Within r2SCAN+rVV10, CaMnC in P4/nmm, tetragonal is found to have a formation energy of -0.12 eV per atom.
Within DFT-r2SCAN, OsAl in Pm-3m is found to have a formation energy of -0.44 eV per atom. Experiment gives it a formation enthalpy of -77 kJ/mol (powder, direct synthesis calorimetry).